| Formula | Symmetry | System | Theory | Remark | Volume [Å³ per atom] | experiment |
|---|---|---|---|---|---|---|
| O1 Pb3 Sn1 | Pm-3m | - | optB88-vdW | - | 27.0 | - |
| MnCoPtNi | Pmmm | +3% biaxial strain in the (001) plane | vdW-DF2 | - | 14.3 | - |
| Ga2 Ge2 S5 | P-3m1 | - | DFT-LDA | - | 18.3 | - |
| Cr1 Ga8 Sm2 | P4/mmm | - | DFT (PBE) | - | 19.6 | - |
| Fe2 Ni2 Pd3 Pt1 | Pmm2 | +0.8% equibiaxial strain in (001) | DFT (PBEsol) | - | 13.1 | - |
| greenockite (cadmium sulfide) | - | - | PET-OMat-S (machine-learned potential) | - | 26.2 | volume 25.12 Å³/atom (diffraction) |
| In1 O6 Sc2 Y1 | R32 | - | DFT (PBEsol) | - | 12.2 | - |
| Co1 Ni6 Pt1 Si4 | Pm | - | DFT (PBE) | - | 11.5 | - |
| ordered Sn0.5Si1.5GeC | Pmm2 | - | DFT (PBEsol) | - | 16.4 | - |
| SiGe7 | P-43m | -0.8% biaxial strain in the (111) plane | DFT-LDA | - | 21.2 | - |
| 2H-silicon carbide | P63mc | +1.6% equibiaxial strain in (10-10) | DFT (PBEsol) | - | 10.7 | unstrained SiC (P63mc): volume 10.34 Å³/atom (diffraction) |
| InGaO3 II | - | uniaxial [0001] strain of +0.5% | DFT (PBE) | - | 12.1 | unstrained InGaO3 (P63/mmc): volume 11.42 Å³/atom (diffraction) |
| Br1 Mg1 P1 Ti1 | Pmm2 | - | DFT (PBEsol) | - | 25.0 | - |
| ordered Ga0.2Al0.8Sb | I-4 | - | PET-OMAD-S+D3(BJ) (machine-learned potential) | - | 28.1 | - |
| cubic RbNiF3 | Pm-3m | - | PBE+U | - | 14.0 | RbNiF3 (P63/mmc): volume 14.09 Å³/atom (diffraction) |
| Zr3Te2S | R32 | -0.8% biaxial strain in the (0001) plane | DFT (PBE) | - | 21.9 | - |
| In4 N3 P1 | P-43m | - | RPBE | - | 18.6 | - |
| Cu1 Se4 V2 | Fd-3m | - | SevenNet-l3i5 (machine-learned potential) | not the ground state | 20.0 | - |
| C4 Hf3 W3 Zr2 | P3m1 | - | DFT (PBEsol) | - | 14.5 | - |
| tungsten triselenide (WSe3) | P4/ncc | -1.5% equibiaxial strain in (001) | GFN1-xTB (tight binding) | doubtful: it relaxed to a cell whose proportions differ from the given one's by over 8% | 26.3 | - |
| ordered AlP0.5As0.5 | P-4m2 | - | DFT (PBEsol) | - | 21.6 | - |
| ordered GaSe0.75S0.25 | Cm | - | rev-vdW-DF2 | - | 24.1 | - |
| HgZn3S3Se | P3m1 | - | WC | - | 21.9 | - |
| B11 ZrAg | - | - | rev-vdW-DF2 | - | 20.0 | volume 19.85 Å³/atom (diffraction) |